First-principles data

[r²SCAN] MnHgCl2 (C2/m): V/N = 27 Å³/atom
[PET-OMAD-S (machine-learned potential)] InB4PSb3As (P1): V/N = 18 Å³/atom
[SOGGA11] NiGaP (F-43m): V/N = 15 Å³/atom
[PET-OMAD-S (machine-learned potential)] CaAg4Au (R3m): V/N = 19 Å³/atom
[SevenNet-l3i5 (machine-learned potential)] ordered Ba0.5Ca0.5Ge2S5 (P1): V/N = 24 Å³/atom
[DFT-LDA] PbGeTe4 (I422), +1% biaxial strain in the (001) plane: V/N = 30 Å³/atom
[GGA-PBEsol] Ga3B4P7 (I-4m2), -1% biaxial strain in the (100) plane: V/N = 15 Å³/atom
[GFN1-xTB (tight binding)] Ge3C (R-3m): V/N = 19 Å³/atom
[HSE] Lu2O2HF (R3m): V/N = 12 Å³/atom
[PET-MAD-S 1.6 (machine-learned potential)] ordered Cs0.75Rb0.25NaSe0.5Te0.5 (I4mm): V/N = 36 Å³/atom
[DFT-LDA] ordered Mg0.5Cd0.25Zn0.25S (P-4m2): V/N = 22 Å³/atom
[MACE-MPA-0 (machine-learned potential)] VRh (Pm-3m): V/N = 14 Å³/atom; vs observed: VRh (P4/mmm): volume = 13.58 Å³/atom (diffraction)
[DFT-LDA] Na3H2F (Immm): V/N = 12 Å³/atom
[SOGGA11] spinel CdIn2O4 (Fd-3m), +2.4% biaxial strain in the (111) plane: V/N = 15 Å³/atom; vs observed: unstrained CdIn2O4 (Fd-3m): volume = 13.75 Å³/atom (diffraction)
[rVV10] ordered PbS0.2Te0.8 (R3m) (remark: doubtful: it relaxed to a cell whose proportions differ from the given one's by over 8%): V/N = 43 Å³/atom
[PET-OMAD-S (machine-learned potential)] CuMgPtSb (F-43m): V/N = 17 Å³/atom
[HSE] BeCdHgZnS4 (Pm): V/N = 21 Å³/atom
[PET-MAD-S 1.6+D3(BJ) (machine-learned potential)] Sn3SeS5 (P3m1), (0001) in-plane biaxial strain of -0.75%: V/N = 23 Å³/atom
[GGA-PBEsol] Hf3Nb5Ru4 (I4/mmm): V/N = 17 Å³/atom
[GGA-PBEsol] ordered Hf0.5Zr0.5O2 (I-4m2), (001) in-plane biaxial strain of -0.75%: V/N = 14 Å³/atom
[r²SCAN] ordered Sn0.25Ge0.75 (R-3m), +1% uniaxial deformation along [11-20]: V/N = 26 Å³/atom
[DFT-LDA] Hf2SiN (P63/mmc): V/N = 14 Å³/atom
[GGA-PBEsol] LaAuAs (I41md): V/N = 23 Å³/atom
[vdW-DF2] BeTe (P42/mnm), at 4 GPa: V/N = 23 Å³/atom
[r²SCAN] CaMgSe2 (R-3m): V/N = 23 Å³/atom
[r²SCAN] Si7C (Pmm2), +1.2% uniaxial strain along [010]: V/N = 17 Å³/atom
[PET-MAD-S 1.6 (machine-learned potential)] AlB4N4P (R3m): V/N = 8 Å³/atom
[SevenNet-l3i5 (machine-learned potential)] Ga2Hf2O7 (C2/m): V/N = 13 Å³/atom
[OFR2] TiRuNiAl (P4mm): V/N = 13 Å³/atom
[HSE] V4CoZn (P4/mmm): V/N = 13 Å³/atom
[HSE] Ba3CuN2O (P4/mmm): V/N = 21 Å³/atom
[PET-OMat-S (machine-learned potential)] MnFeF6 (R-3) (remark: not the ground state): V/N = 13 Å³/atom